Calculated properties

WC-type molybdenum phosphide, (101̄0) biaxial strain, ε = -3% / GGA-PBEsol / computed bandgap 0.0 eV [experiment: unstrained MoP (P-6m2): band gap = 0 eV (a metal, no gap)]
SSnTe, two-dimensional structure / RPBE / average DOS within approximately ±0.2 eV of the Fermi level 0.400 states/eV per atom / average in-plane Young's modulus of the sheet 23.01 N/m
orthorhombic Br₂Cu₂S (#47) / rev-vdW-DF2 / average DOS within approximately ±0.2 eV of the Fermi level 0.954 states/eV per atom
BiSbTe3 (P3m1), at 1 GPa / HSE06@PBE / computed minimum vertical band gap 0.421 eV
rhombohedral CIn₂Te (#160), (0001) biaxial strain, ε = +2% / PBE+D4 / E(ε) − E(0) 7.922 meV per atom / average in-plane stress (tensile positive) 2.434 GPa
orthorhombic copper manganese arsenide CuMnAs (#25), (001) biaxial strain, ε = +0.5% / GGA-PBEsol / unit-cell parameter a 3.643 Å / b lattice parameter 3.761 Å / c-axis length 6.024 Å / mass density 7.782 g cm⁻³ / average distance from each atom to its closest neighbor 2.442 Å / minimum first-shell coordination distance d_min of As 2.418 Å
orthorhombic palladium platinum telluride PdPtTe₂ (#47), +1.5% strain applied along the [001] axis / GGA-PBE / average volume per atom 28 Å³/atom
trigonal tungsten molybdenum nitride WMoN₂ (#164) / LDA / average DOS within approximately ±0.2 eV of the Fermi level 0.449 states/eV per atom / average Fermi velocity 7.224 10⁵ m/s